PrNb₂Ir₂ (space group I4/mmm), compare: mixture by DFT-LDA (remark: 4f levels left out) => V_LDA 20.16 Å³ per atom, LDA formation energy -0.483 eV per atom
GeV3O9 (space group P-1) by r2SCAN+U (remark: the magnetic order is undecided) => magnetization M 0.08 μ_B/atom
Nb2VC2 (space group C2/c), (10-1) surface by DFT (r2SCAN) => E_surf 2.11 J m-2
Sr₂₄Nb₁₅O₆₀(AsO₄) (space group R3m) by hybrid DFT (HSE06) => theoretical energy gap including spin-orbit interaction 5.83 eV
BaPd(SeO₃)₂ (space group C2/c) by hybrid DFT (HSE06) => theoretical VBM–CBM gap 3.42 eV; vs experiment: band gap 2.15 eV (powder, diffuse reflectance absorption edge)
BaIn₂F₈ (space group C2/m) by DFT (r2SCAN) => formation energy per atom -3.22 eV per atom
SiTe3 (space group Pnma) by hybrid DFT (HSE06) => theoretical VBM–CBM gap 0.51 eV
Mg2ZnS3 (space group Cc) by DFT (r2SCAN) => Wulff area ratio A_{hkl}/A_total for the dominant form 32 %, sphericity of the equilibrium crystal shape 0.90
rubidium tetraperoxotantalate(301) surface (space group I4̄2m) by DFT (r2SCAN) (remark: may be polar) => E_surf 0.39 J m-2
TaCo₂Al₅(101) surface (space group I4/mmm), spin-unpolarized by DFT (r2SCAN) => work function Φ 4.56 eV
InGaN₂ (space group I4̄2d), In-site vanadium by the study of a defect in HSE06 (with r2SCAN's lattice and size correction) => ionisation energy of the defect's deepest level with respect to the nearer band edge (HSE06) 0.65 eV
MgPTe₃ (space group C2/m) by r2SCAN+rVV10 => interlayer slip barrier per unit area 1.95 meV Å⁻², interlayer slip barrier (harder-to-shear interface if there are two) 1.95 meV Å⁻²
zinc metagermanate ilmenite by hybrid DFT (HSE06) (remark: or more) => smallest HSE06-calculated vertical energy difference between the electron band and the next band near the CB edge 3 eV
L12 Pt₃Ag(110) surface by r2SCAN+rVV10 => work function Φ 5.19 eV
Li₂Mg₂Ag₅(112) surface (space group I4/mmm) by DFT (r2SCAN) => work function Φ 3.73 eV
Sc₁₆MgCo₂₄Ir₇ (space group C2/m) by DFT (r2SCAN) (remark: the magnetic order is undecided) => magnetization M 0.00 μ_B/atom
Ta₅B₆ (space group Cmmm), single phosphorus impurity atom by DFT (r2SCAN) => solution enthalpy ΔH_sol of phosphorus 1.28 eV, ΔH_sol(P) at saturation 2.05 eV, V(cell with one P solute) − V(pristine cell) 6.0 Å3
Ti5Ge2Si2 (space group Cmce), (401) surface by DFT (r2SCAN) => E_surf 1.77 J m-2
Mn4Co8Ga3Si (space group Pm-3m) by DFT (r2SCAN) => shear elastic modulus 112 GPa, modulus of elasticity in tension 284 GPa
CuBe₁₅S₁₆ (space group I4̄2m) by DFT (r2SCAN) => formation energy per atom -1.14 eV per atom
Mg₃Pd₄Sb (space group R3̄m), point defect V_Sb[0] by DFT (r2SCAN) => change in net spin moment caused by a single vacancy 0.00 μB
Ru2Pt (space group P63/mmc) by r2SCAN+rVV10 => magnetization M 0.00 μ_B/atom
palladium metaarsenate (space group P3̄1m), point defect Cᵢ by DFT (r2SCAN) => lattice volume expansion due to a single carbon interstitial 36.2 Å3, change in total magnetization of the cell upon insertion of one C atom 2.96 μB
Sr₆Cu₃N₅ (space group P4₂mc) by r2SCANh => theoretical VBM–CBM gap 1.37 eV
ZnSnSbP (space group Cc) by the study of doping limits (r2SCAN, against HSE06's band edges) => n-type doping limit below the CBM 0.15 eV, Fermi-level limit for hole doping, measured upward from the top of the valence band -0.29 eV, lower of the n-type and p-type doping limits -0.29 eV
KSO2Br (space group Pmmn) by r2SCAN+rVV10 => magnetization M 0.00 μ_B/atom
Mn₄Co₃ (space group R3̄) by DFT (r2SCAN) => formation energy per atom -0.16 eV per atom
ScAl₇N₈(010) surface (space group Cm) by r2SCAN+rVV10 => E_surf 3.44 J m-2
Cr3Si-type Zr₃Hg(100) surface, sites: 1 by RPA, on RPBE's structures => RPA adsorption energy of H -1.06 eV
BaGeTeO₆ (space group P6̄c2) by DFT (r2SCAN) => compression modulus 106 GPa
ZnBeTe₂(102) surface (space group I4̄2d), slab: large by the study of adsorption in HSE06 (starting from r2SCAN's structures) => adsorption energy E_ads of H at the HSE06 level 1.69 eV
ZrCuSn (space group Pnma), (101) surface by DFT (r2SCAN) => work function Φ 4.38 eV